{"formula": "L12 NbRu₃", "xc": "optB88-vdW", "remark": "without LO-TO splitting", "highest Γ-point phonon frequency [cm⁻¹]": 198}
{"formula": "c-BN", "case": "uniaxial strain ∥ [111]: +2.4%", "xc": "DD-RSH-CAM", "calculated direct gap Eg,dir [eV]": 10.96, "measured": "BN (hexagonal (h-BN), P63/mmc): smallest direct gap 6.45 eV (film, doped, 300 K, photocurrent excitation spectroscopy)"}
{"formula": "cubic CaO", "sg": "No. 216", "xc": "SCAN", "calculated band gap [eV]": 3.60, "measured": "CaO (Fm-3m): band gap 7.0 eV"}
{"formula": "2H-CuAlO2", "sg": "P63/mmc", "xc": "r2SCAN meta-GGA", "remark": "without LO-TO splitting", "highest Γ-point phonon frequency [cm⁻¹]": 864, "measured": "CuAlO2 (rhombohedral delafossite, R-3m): highest zone-centre phonon 767.2 cm⁻¹ (Raman spectroscopy)"}
{"formula": "KTe", "sg": "Pbam", "case": "-2.4% biaxial strain in the (001) plane, other dimensions held", "xc": "DD-PBE0", "calculated direct gap Eg,dir [eV]": 1.791}
{"formula": "monoclinic CaPbSn₂Te₄", "sg": "No. 10", "xc": "r2SCAN meta-GGA", "lowest Γ-point phonon frequency excluding acoustic modes (imaginary reported as negative) [cm⁻¹]": 19.70, "direction-averaged lattice contribution to the thermal conductivity at 300 K [W/(m·K)]": 0.872, "κl,avg (300 K, no isotope scattering) [W/(m·K)]": 0.875}
{"formula": "Mg3RuGa3Ge2", "sg": "P-62m", "xc": "HSE06 hybrid DFT", "calculated band gap [eV]": 0.00}
{"formula": "orthorhombic Co₂YZn₃", "sg": "No. 65", "xc": "PET-OMat-S (machine-learned potential)", "remark": "without LO-TO splitting", "highest Γ-point phonon frequency [cm⁻¹]": 277}
{"formula": "tetragonal Cl₂CuK", "sg": "No. 122", "case": "+1.5% equibiaxial strain in (001)", "xc": "r2SCAN meta-GGA", "out-of-plane strain ε⊥ for the (001) orientation [%]": -2.083}
{"formula": "monoclinic GePb₅Te₆", "sg": "No. 12", "xc": "SCAN+rVV10", "remark": "doubtful", "CBM effective mass [mₑ]": 0.13}
{"formula": "SrPbSSe", "sg": "P4/mmm", "xc": "WC", "E_f [eV atom⁻¹]": -1.34}
{"formula": "LaFeF6", "sg": "Fm-3m", "xc": "HSE06 hybrid DFT", "lowest Γ-point phonon frequency excluding acoustic modes (imaginary reported as negative) [cm⁻¹]": 18.19}
{"formula": "TaGe2", "sg": "I4/mcm", "xc": "vdW-DF3-opt2", "N(E) within ~0.4 eV of EF [states/eV per atom]": 0.599}
{"formula": "tetragonal InSb₃Ti₂", "sg": "No. 115", "xc": "OFR2", "V/N [Å³ per atom]": 21.5}
{"formula": "Pt5Ag", "sg": "P4/mmm", "xc": "RPA@r2SCAN", "E_f [eV atom⁻¹]": 0.00}
{"formula": "orthorhombic HfP₂Sn₃Zr₄", "sg": "No. 69", "xc": "mBEEF", "V/N [Å³ per atom]": 24.0}